First-principles data

HSE03 predicts that AgBiMo2O8 in I-4 has a computed widest DOS gap near the Fermi level E$_F$ of 3.072 eV and a computed energy gap between occupied and unoccupied states of 3.072 eV. PBEsol predicts that Ba$_4$Nb$_2$O$_9$ in P6$_3$/m has a computed widest DOS gap near the Fermi level E$_F$ of 3.688 eV and a computed energy gap between occupied and unoccupied states of 3.688 eV. PBE0 predicts that phenacite-type Ge$_3$N$_4$ has a computed widest DOS gap near the Fermi level E$_F$ of 3.979 eV and a computed energy gap between occupied and unoccupied states of 3.979 eV. PBE0@PBE predicts that the neutral Se vacancy (site 1 of 5) in Sn$_3$SSe$_5$ in P3m1 (supercell of 36 atoms) has a computed widest DOS gap near the Fermi level E$_F$ of 1.395 eV and a computed energy gap between occupied and unoccupied states of 1.395 eV. Experiment gives undoped Sn3SSe5 (alloy, P-3m1) an optical gap of 1.41 eV (300 K, piezoreflectance). LDA gives ordered WS$_{1.5}$Se$_{0.5}$ in P3m1 a computed widest DOS gap near the Fermi level E$_F$ of 0.750 eV and a computed energy gap between occupied and unoccupied states of 0.750 eV. r2SCAN predicts that Cd5Hg2ZnSe8 in P1 has a computed widest DOS gap near the Fermi level E$_F$ of 0.622 eV and a computed energy gap between occupied and unoccupied states of 0.622 eV. LDA predicts that Ga-site Hg in ScGaO$_3$ in R3c (1 of 8 replaced) has a computed widest DOS gap near the Fermi level E$_F$ of 2.404 eV and a computed energy gap between occupied and unoccupied states of 0.000 eV. HSEsol predicts that a neutral native Ti interstitial in ordered Zr$_{0.25}$Ti$_{0.75}$O$_2$ in P2 (supercell of 24 atoms) has a computed widest DOS gap near the Fermi level E$_F$ of 2.815 eV and a computed energy gap between occupied and unoccupied states of 0.000 eV.